First-principles data

InGaZnO4 in the amorphous phase, Ga atom (bonded to 4 O; 4.00 Å from the defect) at an O vacancy (charge +2; the missing O was bonded to 3 In and 1 Zn; nearest metals Zn at 1.7 Å, In at 2.2 Å, In at 2.3 Å, Ga at 3.1 Å and Ga at 3.3 Å)
functional: r²SCAN
remark: such values missed their lab check; a learned potential made the glass; includes a lasting rearrangement of the glass
⁷¹Ga quadrupolar coupling constant C_Q: 22.6 MHz
ηQ: 0.48

amorphous In-Ga-Zn oxide (In:Ga:Zn = 1:2:1), O atom (bonded to 1 In, 2 Ga and 1 Zn; 2.53 Å from the defect) at interstitial H (charge +1; as a hydroxyl; nearest metals Ga at 2.4 Å, Ga at 2.4 Å, Zn at 2.4 Å, Ga at 2.7 Å and Zn at 2.8 Å)
functional: LAK on r²SCAN geometries
remark: such values missed their lab check; a learned potential made the glass; the sign means little, as η is near 1
NQCC C_Q for ¹⁷O: -2.66 MHz

a-SiO2 with CH3 bonded to surface Si at 4.1 groups/nm², Hf atom (in a molecule with no bond to the surface; bonded to 3 N and 5 C) of intact adsorbed HfCp(NMe2)3, areal coverage of 0.69 per square nanometer
functional: PBEsol ΔSCF on r²SCAN+rVV10 geometries
remark: its lab check passed, but had no case like this; one small patch, and a learned potential made the glass; its calibration, in a metal, may not carry over; less sure for a transition metal in a compound
Hf 4f7/2 BE (vs. E_vac of the adsorbate-free surface, one-point calibration to experiment): 19.50 eV

clean Ru(0001) surface, surface Ru atom (bonded to H and 9 Ru, and to Cl of the adsorbate; 0.1 Å above the adsorbate-free surface's top heavy atom) beside the adsorbed product of the step SiH2Cl* → SiH2* + Cl* (earlier: SiH2Cl2 dissociates at its bond to Cl), areal coverage of 0.99 per square nanometer
functional: r²SCAN on r²SCAN+rVV10 geometries
remark: two H had left the Si atom beforehand, which the equation doesn't show; the product may have lower forms
ground-state q_Bader(Ru): 0.15 e
QTAIM charge of Ru in the presence of the core hole, including the hole's charge: -0.15 e

the second transition state in the aqueous cleavage of the Si-N bond of Si(NH2)3-N(SiH3)2 (a cluster model of silicon nitride) by water (helped by HF), 3 further explicit waters, etchant at 1 mol/L, associative path; at this point: 2 H transfers
functional: ωB97M-V/SMD//B3LYP-D4
Si-N WBO (bond to leaving group): 0.65
IAO partial charge of the central Si: 1.70 e
IAO-derived partial atomic charge on the N being displaced: -1.34 e

CF2 on rutile SnO2(110) with a fluorinated surface of 4.7 terminal and 4.7 bridging F per nm², coverage 0.78 per nm², reacted: CF4 (with F2 from the surface, unbound)
functional: rev-vdW-DF2//r²SCAN+rVV10
remark: not checked against measurements; electrons probably enter the slab's conduction band, so it's sensitive to the cell and method; depends on the slab's thickness; other products may be lower
E_ads for reactive adsorption from the gas phase (negative if exothermic): -1.77 eV

In-Zn-O in the amorphous phase (In:Zn at. ratio 1:2), In atom (neighbours O at 2.00, 2.03, 2.08 and 2.19 Å; nearest metal Zn at 2.82 Å; 2.39 Å from the defect) at an O vacancy (charge +2; the missing O was bonded to 4 In; nearest metals In at 2.4 Å, In at 2.4 Å, In at 2.5 Å, In at 2.7 Å and Zn at 3.0 Å)
functional: r²SCAN
remark: such values missed their lab check, which had only other elements; a learned potential made the glass; the structure isn't a minimum in HSE06
¹¹⁵In quadrupolar coupling constant C_Q: 351 MHz
ηQ: 0.46

wurtzite AlN with Sr on 4.17% of the cation sites and Ti on 4.17% of the cation sites, stress-free, one quasi-random Al44Sr2Ti2N48 cell
functional: GGA-PBEsol
remark: the same calculation in HSE06 missed its lab check
computed VBM–CBM gap (counting any defect levels): 2.43 eV

fluorinated α-Al2O3(1-102), with 8.2 terminal F and 8.2 bridging F per nm², surface O atom (bonded to 4 Al; 3.5 Å below the surface's top heavy atom; one of 10 alike)
functional: HSE06 ΔSCF on r²SCAN+rVV10 geometries
remark: its lab check passed, but had no case like this; the surface is metastable, as it has a lower form
O 1s core-electron binding energy (CEBE) relative to vacuum after calibration to a single measured line: 541.07 eV
oxygen 1s core-electron binding energy shift (ΔCEBE) from the same level in the substrate: -0.14 eV

HBr adsorbed on the Br-precovered Si-terminated C54-TiSi2(111) surface (8.8 Br/nm²), cell cross-section 1.36 nm^2
functional: rev-vdW-DF2
remark: the surface itself rearranges; an adsorbed state may be short-lived; the layer has a lower arrangement that the search missed; the search may have missed a lower arrangement of the layer; may include a further rebuilding of the surface; the layer is metastable
Br-H bond length of the adsorbed species: 1.45 Å

clean RuO2(110) surface with an adsorbed Cu_5 cluster, lowest in energy among the heaped or upright isomers
functional: GGA-PBEsol
remark: the slab's magnetism may be an artefact
min. d(Cu–Cu), intracluster: 2.34 Å
shortest bond length to surface O: 1.88 Å
cluster charge by Bader (QTAIM) partitioning: 1.44 e
sum of the Hirshfeld spin moments of the cluster atoms: 0.0 μB
cluster–support adhesion energy, E_adh (gas-phase cluster fixed in the adsorbed geometry as reference, positive for binding): 7.94 eV

Si–Si backbond rupture by OH⁻ in an aqueous medium at a Si(100) site modeled as Si(OH)F-Si on an edge of a Si10 cage with H termination, microsolvated by 3 extra waters, 1 mol/L etchant, associative route
functional: r²SCAN-D4/SMD//B3LYP-D4
remark: this method missed its lab check
reactant-complex free energy at 25 °C, referenced to the free reactants: -34.3 kJ mol⁻¹
Gibbs free energy of the first transition state (Si-O bond formation and H transfer) relative to the separated reactants at 25 °C: 27.3 kJ mol⁻¹
G_rel of the 1st intermediate (adduct, T = 25 °C, referenced to separated reactants): -30.7 kJ mol⁻¹
Gibbs energy change from the separated reactants to transition state 2 (Si–Si bond scission) at 25 °C: -23.8 kJ mol⁻¹
free energy of intermediate 2, with the bond cleaved and a new group on the centre, relative to the isolated reactants at 25 °C: -45.3 kJ mol⁻¹
free energy of the H-transfer transition state TS3 relative to the isolated reactants at 25 °C: -43.9 kJ mol⁻¹

NiAl [#221], (111)-oriented surface, outer planes as cut: Al/Ni/Al/Ni at depths of 0.0/0.8/1.7/2.5 Å
functional: RPBE//rev-vdW-DF2
remark: not checked against measurements
work function Φ: 4.25 eV
observed: NiAl (CsCl structure (B2), Pm-3m): work function = 4.81 eV ((110) face, photoemission low-energy cutoff)

ZrO2 [#29], interstitial Co, chemical potentials referenced to the elemental phases
functional: rev-vdW-DF2 with HSE06 band edges
remark: a lower state may be missing; not checked against measurements
energy of defect formation with the Fermi level at the gap centre: 2.97 eV
preferred defect charge q with the electron chemical potential at mid-gap: 1 e

gaseous bis(tert-butylimido)bis(dimethylamido)tungsten (W(NtBu)2(NMe2)2), N atom (bonded to C and W; one of 2 alike), in the isolated-molecule limit
functional: r²SCAN ΔSCF on r²SCAN+rVV10 geometries
remark: its lab check passed, but lacked some of these elements
N 1s core-electron binding energy (CEBE) relative to vacuum after calibration to a single measured line: 402.06 eV
N 1s chemical shift referenced to the nitrogen atom bonded to 3 H in the free NH3 molecule: -3.46 eV
initial-state part of BE(N 1s) − BE(1s of N bonded to 3 H in NH3 gas): -0.39 eV
screening term in ΔEB(N 1s) relative to N bound to 3 H in NH3(g): -3.07 eV

loss of one H atom from adsorbed NH3 to the Mo(110) surface, leaving NH2* and H*, at a (CH3)3CN precoverage of 2.9 per nm², cell cross-section 1.75 nm^2
functional: optB88-vdW//rev-vdW-DF2
remark: not checked against measurements
surface reaction energy ΔE, each adsorbate in its own cell: -0.99 eV

substitutional NH on the Se site in a freestanding 2H-WSe2 monolayer
functional: r²SCAN+rVV10
favored charge state with the Fermi energy at the gap centre: 0.00 e

amorphous HfO2 with 6.7×10¹⁴ OH/cm², reaction O-H* + Hf(NEtMe)4 → O-Hf(NEtMe)3* + HNEtMe (Hf(NEtMe)4 = tetrakis(ethylmethylamido)hafnium) at a full inhibitor layer of butanethiol (bound by BuSH + OH* → C4H9S* + H2O; 3.3 per nm²), in-plane cell area 1.19 nm², pressure of the gas 10 Pa
functional: transition-state theory on HSE06-D3(BJ)//r²SCAN+rVV10
remark: not checked against measurements; a surface atom is drawn up, over an unknown barrier; from a constrained structure, not a true saddle; one patch of a glass that a learned potential made; the separated products may be too high; with estimated vibrations
log10 of the site-normalized net reaction rate in s⁻¹ at 150 °C, with competing channels neglected: -14.8
log10 of the site-normalized net reaction rate in s⁻¹ at 250 °C, with competing channels neglected: -13.4
log10 of the site-normalized net reaction rate in s⁻¹ at 350 °C, with competing channels neglected: -12.4

I⁻ production by DEA to gas-phase SiHF2I with SiHF2 as the neutral fragment
functional: B2GP-PLYP-D3(BJ)//ωB97X-D3(BJ)
remark: not checked against measurements
thermodynamic threshold (T = 0 K): 0.40 eV

a-In–Ga–Zn–O with cation ratio In:Ga:Zn = 5:1:6, O atom (bonded to 2 In and 2 Zn; 2.87 Å from the defect) at an O vacancy holding two H (charge 0; as two H on metals; the missing O was bonded to 3 In; nearest metals In at 2.0 Å, In at 2.4 Å, In at 2.5 Å, In at 2.6 Å and In at 3.1 Å)
functional: r²SCAN
remark: such values missed their lab check; a learned potential made the glass; includes a lasting rearrangement of the glass
NQCC C_Q for ¹⁷O: -1.25 MHz
ηQ: 0.82

m-phase (P21/c) ZrO2 containing 6.25 at.% Sr on a cation basis and compensating V_O on 3.12% of the O sites, with Sr successively filling adjacent cation planes parallel to (001) of the polar phase, no applied stress or strain, modeled with a Zr30Sr2O62 cell
functional: GGA-PBEsol
remark: not checked against measurements
shortest edge length of the pseudo-cubic unit cell: 5.174 Å
intermediate pseudocubic lattice parameter: 5.220 Å
longest pseudocubic lattice constant: 5.308 Å

single fluorine atom adsorbed on a suspended GaS monolayer
functional: HSE
remark: the same atoms are lower as another defect; such sites, shapes and spins missed their lab check
μ_spin, net, at charge +1: 0.0 μB
d_min(F–Ga) in charge state +1: 1.75 Å
F Bader charge, charge state +1: -0.73 e
μ_spin, net, at charge 0: 1 μB
d_min(F–Ga) in charge state 0: 1.76 Å
elevation of the fluorine atom above the sheet's outer plane of atoms with charge 0: 2.31 Å

second intermediate in the aqueous cleavage of the Ti-O bond of Ti(OH)3-OSi(OH)3 (a cluster model of a silicate of Ti) by HF2⁻, 3 further explicit waters, etchant at 1 mol/L, a path on which the metal first binds the new group; at this point: with the bond whole and a new group other than water on the metal
functional: B3LYP-D4/C-PCM
Ti(central)–O(leaving) bond length: 1.867 Å

reaction of In(CH3)3 with SiH2Cl2 to form In(SiHCl2)(CH3)2 and CH4 in the gas phase
functional: PBE0-D3(BJ)//ωB97X-D3(BJ)
remark: not checked against measurements
ΔH‡(298 K) relative to separated reactants on the singlet surface: 119.4 kJ mol⁻¹

Ga-Zn-O in the amorphous phase (Ga:Zn at. ratio 2:1), O atom (bonded to 2 Ga and 1 Zn; 2.94 Å from the defect) at an O vacancy holding one H (charge +1; as H on metal; the missing O was bonded to 2 Ga and 1 Zn; nearest metals Ga at 1.8 Å, Zn at 2.0 Å, Ga at 2.5 Å, Zn at 3.1 Å and Ga at 3.3 Å)
functional: r²SCAN
remark: such values missed their lab check; a learned potential made the glass
NQCC C_Q for ¹⁷O: 6.00 MHz
ηQ: 0.19

In-Zn-O in the amorphous phase (In:Zn at. ratio 1:1), O atom (bonded to 3 In and 1 Zn; 3.07 Å from the defect) at an O vacancy holding one H (charge +1; as H on metal; the missing O was bonded to 3 In and 1 Zn; nearest metals Zn at 1.9 Å, In at 2.2 Å, In at 2.6 Å, In at 2.7 Å and Zn at 2.7 Å)
functional: r²SCAN
remark: not checked against measurements; a learned potential made the glass; without the cell's charged background, about 0.2 eV higher per unit of positive charge; with the core hole its sign may differ
ΔEB(O 1s, initial state) with respect to the pristine-film O average: 0.20 eV
O 1s BE shift (initial state only, same atom, defective minus pristine): 0.07 eV

Si(110) surface with each topmost Si atom bonded to one H atom, etch step (*Si)(*SiH)SiF2 + HF(g) + NH3(g) → (*SiH)SiF3 + *SiH + NH3(g) (HF breaking the Si-Si back bond, with NH3 as the proton's relay; once the site has reacted with 1 HF), supercell cross-section 1.25 nm²
functional: transition-state theory on rev-vdW-DF2//r²SCAN+rVV10
remark: r2SCAN+rVV10 missed its lab check on barriers
log10 of the rate constant of crossing the barrier in s⁻¹ (from an intermediate, 25 °C): 9.1
log10 of the rate constant of crossing the barrier in s⁻¹ (from an intermediate, 250 °C): 10.6
log10 of the rate constant of crossing the barrier in s⁻¹ (from an intermediate, 600 °C): 11.4

the reaction SiF3I* → SiF3* + I* on Ni/Si-terminated NiSi(111)
functional: harmonic transition-state theory on RPBE//rev-vdW-DF2
log10 of the reverse rate coefficient in s⁻¹ per surface site at 300 °C, for unit coverages of the reacting species: -4.0
log10 of the reaction probability per incident gas molecule at 300 °C: -9.8

ScAl [#221], Al self-interstitial
functional: r²SCAN + defect scattering theory
remark: not checked against measurements; may not be converged with the cell's size; a host atom left its site as it relaxed; may depend on the cell's size; another form has nearly the same energy
residual resistivity increase per at.% of defects, dilute limit: 21.8 μΩ cm per at.%

Pca2₁ ZrO2 with 3.12% Ca on cation sites, compensated by vacancies on 1.56% of O sites, mechanically free, single Zr31CaO63 SQS, monodomain, long axis as 1, polarization as 3, sign of P taken from the fluorite reference
functional: GGA-PBEsol
remark: not checked against measurements
piezoelectric tensor component e33: -1.38 C m⁻²
piezoelectric tensor component e31: -1.24 C m⁻²
piezoelectric tensor component e32: -1.73 C m⁻²
piezoelectric tensor component e15: -0.21 C m⁻²
piezoelectric tensor component e24: 0.73 C m⁻²

AlN(0001) with every outermost Al atom capped, 75% by NH2 and 25% by NH3, Mo(CO)6 adsorbed, simulation cell cross-section 1.00 nm²
functional: transition-state theory on HSE06-D3(BJ)//r²SCAN+rVV10
remark: not checked against measurements; the polar slab has an unscreened field
lg(k_des/s⁻¹), molecular desorption, T = 150 °C: 12.2

H_i near the SiO2/Si0.5Ge0.5(001) interface, Si0.5Ge0.5 coherently strained to Si, on the a-SiO2 side, 5.6 Å from interface 1, bonds: 1 O at charge +1, 1 Si at charge -1
functional: HSE
remark: one site in one model; its depth differs with its charge
net magnetic moment (spin only) in charge state -1: 0.00 μB
shortest bond length of the H atom, to Si, charge state -1: 1.495 Å
IAO-based partial atomic charge on H at total charge -1: -0.24 e